r²SCAN run on TaAgCu [P4/nmm], -1.5% uniaxial strain along [100], other dimensions held finished: density of states within about 0.2 eV of the Fermi level = 0.383 states/eV per atom, energy relative to the unstrained cell = 3.265 meV/atom, uniaxial stress, positive in tension = -4.364 GPa
GGA-PBEsol run on CoPtPdSi3 [P4mm] finished: volume = 13 Å³ per atom
rVV10 run on C2H5N3O3 [Cc], at 4 GPa (remark: doubtful) finished: mean electron mass = 2.31 electron masses
r2SCAN+rVV10 run on LiMnAsO [Pmma] finished: density of states within about 0.4 eV of the Fermi level = 0.089 states/eV per atom, largest spin moment on one atom = 3.084 μB
HSE run on KHg2PSe4 [I222] finished: mean electron mass = 0.15 electron masses
PET-MAD-S 1.6+D3(BJ) (machine-learned potential) run on CO2-III [Cmce] finished: volume = 14 Å³ per atom [measured: CO2 (Pa-3): volume 14.82 Å³/atom (150 K, diffraction)]
mBEEF run on Fe3Co2Ni5 [P3m1] finished: net moment = 1.5 μB per atom
GGA-PBEsol run on Ir7Mn2 [P-31m] (remark: not the ground state) finished: net moment = 0.3 μB per atom
PET-OMat-S (machine-learned potential) run on Sr2CaMgCu4As4 [C2/m] (remark: without LO-TO splitting) finished: top optical phonon = 233 cm⁻¹
SevenNet-0 (machine-learned potential) run on Mn13Fe3 [Amm2] finished: volume = 11 Å³ per atom
GGA-PBEsol run on SmAuGe [Cmc21] finished: energy of formation = -0.8 eV per atom
r2SCAN+D3(BJ) run on HfW2S8 [P-3m1] finished: energy of formation = -0.7 eV per atom
HSE06+D3(BJ) run on C22H15Br2O6P [P1] (remark: doubtful: it includes the strain energy of another functional's geometry) finished: energy of formation = -0.3 eV per atom
M06-2X run on RbKCl2F12 [R-3] finished: computed band gap = 7.5 eV
GGA-PBEsol run on YCu2AlIn [I4mm], at 5 GPa finished: volume = 18 Å³ per atom
PET-OMat-S (machine-learned potential) run on CrGaB2O6 [R-3], under uniaxial strain of +0.75% in the [0001] direction finished: energy relative to the unstrained cell = 0.306 meV/atom, uniaxial stress, positive in tension = 1.431 GPa
r2SCAN+rVV10 run on C4Cl3CoO4Si [R3], under uniaxial strain of -1.5% in the [11-20] direction finished: energy relative to the unstrained cell = 0.076 meV/atom, uniaxial stress, positive in tension = -0.087 GPa
r2SCAN+D3(BJ) run on nitronium nitrate (dinitrogen pentoxide) [P63/mmc], at 1 GPa finished: volume = 11 Å³ per atom [measured: N2O5 (P63/mmc) at ambient pressure: volume 11.89 Å³/atom (diffraction)]
LDA run on ordered Cs1.5Rb0.5S [P-4m2] (remark: without LO-TO splitting) finished: top optical phonon = 193 cm⁻¹
GW (G₀W₀@HSE06) run on C6H8Al2O4 [P-1], under uniaxial strain of +1% in the [001] direction finished: computed smallest direct gap = 5.928 eV
optPBE-vdW run on ZrMn6GaPb5 [P-6m2] (remark: not the ground state) finished: net moment = 1.1 μB per atom
GGA-PBEsol run on RaP2O6 [P-31m] finished: lowest optical phonon at the zone centre (negative if imaginary) = 90.43 cm⁻¹, mean electronic relative permittivity = 3.319, long-wavelength refractive index (mean over directions) = 1.822, birefringence (extraordinary less ordinary index) = 0.005
GGA-PBEsol run on AuSb3O6 [P2/m] finished: lattice constant a = 4.003 Å, lattice constant b = 5.486 Å, lattice constant c = 6.820 Å, density = 7.389 g/cm³, mean distance to the nearest neighbour = 2.090 Å, β of the conventional cell = 98.95 °
r²SCAN run on CoPt3Pd4 [C2/m] finished: net moment = 0.6 μB per atom